Simulation summary

β-O7V2Zn2 (space group C2/m), (110) slab, slab thickness = 5.0 Å by DFT (PBEsol) => ionization potential 7.67 eV
orthorhombic SiTi (space group Cmmm), (010) slab, slab thickness = 16.5 Å by DFT (PBEsol) => workfunction 3.66 eV
orthorhombic AlGaNP (space group P222_1) by PET-OMAD-S (machine-learned potential) => V/N 15.1 Å³/atom
CsKCl2 (space group P21/m), neutral Cs-on-K antisite, 32-atom cell by PBE+D3(BJ) => calculated largest eigenvalue gap in the neighborhood of the Fermi level 4.644 eV, calculated energy of the lowest unoccupied state relative to the highest occupied state 4.644 eV
tetragonal Ge3LaRh (space group I4mm), (100) slab, slab thickness = 6.7 Å by DFT (PBE) => average nearest-neighbor distance 2.600 Å, slab thickness between the outermost nuclei 4.668 Å, smallest interatomic separation 2.382 Å
hexagonal Pd2Si (space group P-62m) by DFT (PBEsol) => lattice parameter a 6.480 Å, c lattice constant 3.432 Å, density ρ 9.616 g/cm3, average nearest-neighbor distance 2.459 Å, Si–neighbour distance averaged over the 9 closest atoms 2.528 Å [lab value: a = 6.493 Å (Fe2P type), density 9.46 g/cm³ (hexagonal, large cell)]
YAlO3 (space group Pnma), (100) surface, 8.0 Å film by DFT (LDA) => EA 3.09 eV
trigonal MgS2Te2Zn3 (space group P3m1), (11-20) slab, slab thickness = 6.3 Å by DFT (PBE) => ionization potential 5.51 eV
orthorhombic GePd2Si (space group Pmc2_1) by optB86b-vdW (remark: doubtful: it includes the strain energy of another functional's geometry) => formation enthalpy -0.48 eV atom⁻¹
Ba2N (space group R-3m), (11-20) surface, 5.9 Å film by DFT (LDA) => workfunction 0.76 eV
trigonal MoSTe3W (space group P3m1) by rVV10 => formation energy referenced to the P-6m2 phases of WMoTe4 and WMoS4 37.20 meV/atom
Sn (space group Fm-3m), neutral H interstitial, 27-atom cell by DFT (r2SCAN) => density of states N(E) averaged over approximately EF ± 0.4 eV 0.493 states/eV per atom
ZrTiSi2 (space group Pmn21), (100) surface, 3.7 Å film by DFT (PBEsol) => workfunction 4.08 eV
rock salt PbSe, (110) slab, slab thickness = 6.5 Å by HSEsol => calculated bandgap energy 0.00 eV [lab value: bulk PbSe (Fm-3m): band gap 0.27 eV (powder, diffuse reflectance)]
Ni4GeSi3 (space group Pm) by DFT (PBE) => calculated bandgap energy 0.00 eV
rock-salt YSb (space group Fm-3m), Sn substituting for Sb, 25% Sn by DFT (PBEsol) => density of states N(E) averaged over approximately EF ± 0.4 eV 0.348 states/eV per atom
IrSb3 (space group Im-3) by DFT (r2SCAN) => lattice parameter a 9.327 Å [lab value: a = 9.253 Å]
KLaHf2O6 (space group I-42m), (100) surface, 5.7 Å film by DFT (PBEsol) => average nearest-neighbor distance 2.092 Å, slab thickness between the outermost nuclei 4.711 Å, smallest interatomic separation 1.925 Å
rhombohedral BInNSb (space group R3m), (11-20) slab, slab thickness = 9.0 Å by DFT (PBE) => calculated bandgap energy 0.00 eV
tetragonal As2Ru2Sr (space group I4/mmm) by DFT (r2SCAN) (remark: doubtful: it includes the strain energy of another functional's geometry) => formation enthalpy -0.77 eV atom⁻¹
trigonal NNbTa (space group P3m1), (11-20) slab, slab thickness = 6.2 Å by DFT (PBEsol) => workfunction 3.69 eV
wurtzite HgTe, (10-10) slab, slab thickness = 8.0 Å by DFT (PBEsol) => ionization potential 4.91 eV [lab value: HgTe (F-43m): ionisation energy 5.5 eV (photoelectric threshold)]
CdTe, slab cut parallel to the (110) plane, about 9 Å thick, with selenium in place of the outermost tellurium by DFT (PBE) => EA 4.27 eV
hexagonal Ga3Hf3Nb2 (space group P6_3/mcm), neutral Hf antisite on the Nb site (HfNb), 32-atom supercell, referenced to the pure elements by PET-OMat-S (machine-learned potential) => E_f 0.00 eV